compound; space group; system; theory; remark; result; measured
FeSbS4; Cmmm; -; PBE; -; calculated bandgap energy 0.00 eV; -
ordered W0.5Mo0.5; Cmmm, orthorhombic; (100)-plane biaxial strain: +1%; PET-OMat-S (machine-learned potential); without LO-TO splitting; highest phonon wavenumber at q = 0 (without LO–TO splitting) 229 cm⁻¹; -
ordered CaSn0.5Ge0.5F4; P4mm, tetragonal; -; GW (G₀W₀@PBEsol); -; calculated smallest direct gap 5.842 eV; -
TaMoPt4Si6; Pm, monoclinic; uniaxial [001] strain of +1.6%; MACE-MPA-0 (machine-learned potential); -; "E_strain 2.683 meV/atom; uniaxial stress (+ tensile, − compressive) 3.582 GPa"; -
Pb5Ge3O8; Cm, monoclinic; (010)-plane biaxial strain: -2%; rev-vdW-DF2; -; "E_strain 2.924 meV/atom; mean in-plane stress σ_∥ (positive = tensile) -1.310 GPa"; -
PdPtGeSi; Pm, monoclinic; (100)-plane biaxial strain: -1.5%; PBE; -; "longest Si bond length in the first coordination shell 2.973 angstrom; lattice strain perpendicular to the (100) planes 1.667 %"; -
ordered W0.5Mo0.5Te2; P-6m2, hexagonal; -; GW (G₀W₀@PBEsol); -; calculated smallest direct gap 1.271 eV; -
ordered W0.5Mo0.5N; Pnnm, orthorhombic; -; PBE; -; electronic DOS in a window of about ±0.2 eV centered on the Fermi energy 0.442 states/eV per atom; -
ordered PbS0.5Se0.5; -; two-dimensional crystal; HSEsol; doubtful; VBM depth below vacuum 4.73 eV; -
Au2Ga2S3Te; -; sheet; PBEsol; -; calculated bandgap energy 0.00 eV; -
ordered Sn0.5Ge0.5O2; Pnc2, orthorhombic; -; r²SCAN; -; V/N 10.5 Å³/atom; -
BaMg2Bi2; P-3m1, trigonal; -; PET-OMat-S (machine-learned potential); -; "elastic stiffness constant C44 20.36 GPa; Poisson's ratio ν_H in the Hill approximation 0.256; longitudinal sound velocity v_l (polycrystalline) 3.165 km/s; transverse acoustic velocity v_T in polycrystalline form 1.812 km/s; Θ_D (elastic) 183.0 K"; -
In6P5As; C222, orthorhombic; +3% equibiaxial strain in (001), other strain components zero; PBEsol; -; calculated bandgap energy 0.00 eV; -
ordered MoS1.75Se0.25; P3m1, trigonal; pressure: 1 GPa; GLLB-SC; -; hole eff. mass (directional harmonic avg.) 0.955 m_0; -
ordered Cd0.5Mg0.5SnO3; R3, rhombohedral; (11-20)-plane biaxial strain: +2.4%; PBE+D3; -; "hole eff. mass (directional harmonic avg.) 2.224 m_0; E_strain 9.215 meV/atom; mean in-plane stress σ_∥ (positive = tensile) 5.007 GPa"; -
Mn2NiO3; P-3m1, trigonal; -2.4% strain along [0001], no Poisson relaxation; PBEsol; -; "⟨d_NN⟩ 2.091 angstrom; min. O–1NN distance 2.064 angstrom; longest O bond length in the first coordination shell 2.169 angstrom"; -
SnSi2O6; C2, monoclinic; -; PBEsol; -; V/N 14.2 Å³/atom; -
SrAgSeCl; P4/nmm, tetragonal; -; PBEsol+D3(BJ); -; V/N 22.0 Å³/atom; -
CdAlS2F; P4/mmm, tetragonal; using the PbAlS2F cell parameters; revPBE; -; calculated bandgap energy 0.00 eV; -
ordered InGa0.5Al0.5O3; P-6m2, hexagonal; -; PBE; -; V/N 11.6 Å³/atom; -
cubic perovskite BaSnO3; -; -; PBE; -; electron effective mass m* 0.13 m_0; BaSnO3 (cubic perovskite, Pm-3m): electron mass 0.19 m_e (doped, film, 300 K, FTIR free carrier absorption with Hall carrier concentration)
cubic ZrO2; -; -; SevenNet-l3i5 (machine-learned potential); -; bulk modulus 232 GPa; ZrO2 (cubic, Fm-3m): bulk modulus 239 GPa (film, nanostructure, nanocrystalline, 5-10 nm grains, stabilizer-free, derived from indentation, nanoindentation)
CsCNS; Pnma, orthorhombic; -; PBE+D3(BJ); -; electron effective mass m* 0.90 m_0; -
CaMg2Bi2; P-3m1, trigonal; uniaxial [0001] strain of +1.5%; LDA; -; "hole eff. mass (directional harmonic avg.) 0.122 m_0; E_strain 1.097 meV/atom; uniaxial stress (+ tensile, − compressive) 0.879 GPa"; unstrained CaMg2Bi2 (P-3m1): hole mass 0.46 m_e (single crystal, density-of-states mass from room-temperature Seebeck and Hall data)